| compound | space group | system | measured | functional | remark | calculated widest gap in the density of states around EF [eV] | calculated HOMO-LUMO gap [eV] |
|---|---|---|---|---|---|---|---|
| γ-gallium selenide | No. 160 | bismuth substitutional on selenium (Bi_Se) (site 2 of 2), 1 in 14 | undoped GaSe (R3m): band gap 2.01 eV (295 K, photoluminescence peak) | PBE+D3(BJ) | - | 0.370 | 0.000 |
| ordered W0.75Mo0.25Se2 | No. 187 | chromium substitutional on tungsten (Cr_W) (site 2 of 2), 1 in 9 | - | HSEsol | doubtful | 1.124 | 1.124 |